Benchmark for Sr2CrReO6 (Fm-3m)

Lattice constant a. Calculations give 7.925 Å with PBE+U. Measurements give 7.815 Å (powder, X-ray diffraction).

Bulk modulus. Calculations give 187 GPa with r²SCAN+U and 188 GPa with r2SCAN. Experiment gives 170 GPa (powder, 295 K, energy-dispersive synchrotron XRD in a diamond anvil cell).